Within r2SCAN meta-GGA, MgBi2S6 (C2/m) (remark: doubtful) is found to have a mean electronic relative permittivity of 8.154 and a long-wavelength refractive index (mean over directions) of 2.856.
ordered Zn2Al0.5Ga1.5O5 (Fmm2) was studied in r2SCAN meta-GGA, where its mean electron mass equals 0.25 electron masses.
ordered BeS0.5Te0.5 (I-42d) was studied in mBJ (remark: doubtful), where its mean electron mass equals 0.38 electron masses.
Within GW (G0W0@HSE06), RbSc2Cl7 (Cmmm) (+3% biaxial strain in the (001) plane) is found to have a calculated smallest direct gap of 5.502 eV.
ZrTi2Ru3 (P4/mmm) was studied in AM05, where its energy of formation equals -0.69 eV per atom.
Within DFT-LDA, Bi3SbS4Br4 (P1) ((100) biaxial strain, ε = +1.2%) is found to have a volume of 26.3 Å³ per atom.
Within HSE06 hybrid DFT, platinous sulfide (P4_2/m) ((001) biaxial strain, ε = +1.5%) is found to have a volume of 17.4 Å³ per atom. As measured, unstrained PtS (P42/mmc) has a volume of 18.36 Å³/atom (diffraction).
Within r2SCAN+D3(BJ), SiGe3S4Se4 (Imm2) (remark: doubtful) is found to have a hole mass (harmonic mean over directions) of 1.037 m_e.
Within PET-OMAD-S (machine-learned potential), Li2Pb2S3 (C2/m) is found to have a lowest optical phonon at the zone centre (negative if imaginary) of 43.70 cm⁻¹.
GaAl2BN4 (I-4) (pressurized to 8 GPa) was studied in PET-OMat-S (machine-learned potential), where its mean lattice thermal conductivity at 300 K equals 67.45 W/(m K), its lattice thermal conductivity across the c axis at 300 K equals 72.26 W/(m K), its lattice thermal conductivity along the c axis at 300 K equals 57.81 W/(m K) and its mean lattice thermal conductivity at 300 K with a single isotope of each element equals 71.97 W/(m K).
Ti4AuC2S (P-6m2) (on the lattice of V4AuC2S) was studied in BLYP, where its density of states within about 0.2 eV of the Fermi level equals 0.633 states/eV per atom.
SrMg2SbBi (P3m1) was studied in r2SCAN meta-GGA, where its energy of formation equals -0.85 eV per atom.
PdNiGe (P4/nmm) (uniaxial [001] strain of -1%) was studied in SevenNet-l3i5 (machine-learned potential), where its energy relative to the unstrained cell equals 0.617 meV/atom and its uniaxial stress, positive in tension equals -1.443 GPa.
Within MACE-MPA-0 (machine-learned potential), LaFe2Ge2 (I4/mmm) (uniaxial [100] strain of +0.8%) is found to have a volume of 17.8 Å³ per atom.
Within LAK, HfZrPtTe4S2 (Cm) (remark: doubtful: it includes the strain energy of another functional's geometry) is found to have an energy of formation of -0.76 eV per atom.
Within WC, ScCdPt4 (F-43m) is found to have a calculated band gap of 0.00 eV.
Within DFT (PBEsol), BeZnHgTe3 (Cc) (remark: doubtful) is found to have a static permittivity of 13.8.
Within PET-MAD-S 1.6 (machine-learned potential), ordered PtSe0.75S0.25 (I-42m) is found to have a volume of 21.0 Å³ per atom.
GeSi5C5Sn (P3m1) (pressurized to 10 GPa) was studied in MS2, where its density of states within about 0.4 eV of the Fermi level equals 0.105 states/eV per atom.
Within r2SCAN+rVV10, In2ZrF6 (P-3m1) (-3.6% biaxial strain in the (0001) plane) is found to have a lowest optical phonon at the zone centre (negative if imaginary) of -31.76 cm⁻¹.
Within MGGAC, Mg2Cd3ZnSe6 (C222) is found to have a mean electron mass of 0.20 electron masses.
HgZn2S2Te (Imm2) was studied in PET-MAD-S 1.6 (machine-learned potential), where its energy of formation equals -0.62 eV per atom.
Within DFT-LDA, Sr3SSe2 (P-3m1) is found to have a lowest optical phonon at the zone centre (negative if imaginary) of 84.28 cm⁻¹.
orthorhombic calcium metagermanate perovskite (uniaxial [001] strain of +1%) was studied in DFT (PBEsol), where its energy relative to the unstrained cell equals 0.800 meV/atom and its uniaxial stress, positive in tension equals 2.481 GPa.
In4AuAs5 (Imm2) was studied in rev-vdW-DF2, where its density of states within about 0.4 eV of the Fermi level equals 0.416 states/eV per atom.
Sc2InGaS6 (Pm) was studied in PET-OMat-S+D3(BJ) (machine-learned potential), where its highest zone-centre vibration of the computed cell equals 382.2 cm⁻¹ and its energy of mixing from ScInS3 and ScGaS3 in the P21/m structure equals 8.941 meV/atom.
Within HSE06 hybrid DFT, ordered MgS0.5Se0.5 (R-3m) ((0001) biaxial strain, ε = -1%) is found to have a calculated band gap of 2.84 eV.
LuAlTa2O8 (P2/m) was studied in SCAN, where its calculated smallest direct gap equals 2.789 eV.
gallium(III) phosphate (F-43m) was studied in TM, where its volume equals 18.9 Å³ per atom. As measured, GaPO4 (P3121) has a volume of 12.60 Å³/atom (173 K, diffraction).
Within HSE06 hybrid DFT, Mg2YN (R-3m) is found to have an elastic constant C13 of 19.20 GPa, an elastic constant C33 of 85.29 GPa, an elastic constant C44 of 13.19 GPa, a Poisson's ratio (Hill average) of 0.315, a longitudinal speed of sound in a polycrystal of 5.183 km/s and a transverse speed of sound in a polycrystal of 2.691 km/s.
NiSn (P2_13) was studied in DFT (PBEsol), where its lowest optical phonon at the zone centre (negative if imaginary) equals 68.60 cm⁻¹.
Within MS0, TiRu4Al3 (P4/mmm) is found to have a volume of 13.5 Å³ per atom.